DFT results

| Formula | Symmetry | System | Theory | Remark | Result | experiment |
|---|---|---|---|---|---|---|
| Ga$_2$MgRu (010) surface | No. 14 | 3.7 Å thick film | DFT (r2SCAN) | - | density of states within about 0.2 eV of the Fermi level 0.559 states/eV per atom | - |
| La2Cu4AsP3 | Amm2 | - | DFT-PBEsol | - | density of states within about 0.4 eV of the Fermi level 0.358 states/eV per atom; energy of mixing from LaCu2P2 and LaCu2As2 in the I4/mmm structure 1.090 meV/atom | - |
| BrClO$_2$Sc$_2$ | - | substitutional selenium on the bromine site (Se$_{\mathrm{Br}}$) in a sheet, 1 out of 4 | SevenNet-0 (machine-learned potential) | - | substitution energy 1.94 eV | - |
| AuCu2Sn3 | P63/mmc | Sb substituting for Sn (next to 3 Au and 3 Cu), 1 in 18 | BEEF-vdW | - | density of states within about 0.4 eV of the Fermi level 0.370 states/eV per atom | - |
| CuGaInTe$_4$ | No. 16 | - | hybrid DFT (HSE06) | - | computed band gap 0.00 eV | - |
| CdO (cadmium monoxide) | No. 186 | - | HSE03 | - | computed widest gap near the Fermi level 0.830 eV; computed gap between filled and empty levels 0.830 eV | CdO (Fm-3m): band gap 0.8 eV |
| Ga$_6$SSe$_5$ | - | neutral gallium vacancy (V$_{\mathrm{Ga}}$) (site 1 of 6) in a sheet, 36-atom supercell, elemental reference states | DFT-PBEsol | - | defect formation energy 2.72 eV | - |
| Ag$_6$O$_8$SSi | No. 141 | substitutional zirconium on the silver site (Zr$_{\mathrm{Ag}}$) (5-fold site), 1 out of 12 | r2SCAN+D3(BJ) | - | computed widest gap near the Fermi level 0.525 eV; computed gap between filled and empty levels 0.000 eV | - |
| Al$_4$AsN$_2$P (11$\bar{2}$0) surface | No. 156 | 8.8 Å thick film | hybrid DFT (HSE06) | - | ionization energy 5.26 eV | - |
| ordered Ta$_{0.625}$Nb$_{0.375}$Co | No. 8 | - | MACE-MPA-0 (machine-learned potential) | - | shear modulus (Hill average) 60.37 GPa; Young's modulus (Hill average) 165.9 GPa; highest zone-centre vibration of the computed cell 220.1 cm⁻¹; energy of mixing from TaCo and NbCo in the Cmcm structure 0.593 meV/atom; Poisson's ratio (Hill average) 0.374; longitudinal speed of sound in a polycrystal 4.998 km/s | - |
| MgSn$_2$Y | No. 123 | neutral magnesium-on-tin antisite defect (Mg$_{\mathrm{Sn}}$), 32-atom supercell | r2SCAN+SOC | - | density of states within about 0.4 eV of the Fermi level 0.445 states/eV per atom | - |
| HfO2 | Pca21 | (110) surface, 10.9 Å film | DFT (LDA) | doubtful: it includes the strain energy of another functional's geometry | surface energy 1.92 J/m2 | - |
| SrPtIn4 | Cmcm | (110) surface, 4.4 Å film | PET-OMat-S (machine-learned potential) | - | surface energy 0.63 J/m2 | - |
| Mo$_2$N$_3$Ta (10$\bar{1}$0) surface | No. 162 | 4.3 Å thick film | DFT (r2SCAN) | - | mean distance to the nearest neighbour 2.102 Å; distance between the film's outermost nuclei 2.708 Å; shortest distance between two atoms 2.087 Å | - |
| Cd$_2$MgSSe$_2$ (100) surface | No. 36 | 12.6 Å thick film | HSE03 | - | computed smallest direct gap 2.687 eV | - |
| ordered NbAs$_{0.5}$P$_{0.5}$ | No. 5 | - | r2SCAN+D3(BJ) | - | energy of formation -0.98 eV/atom | - |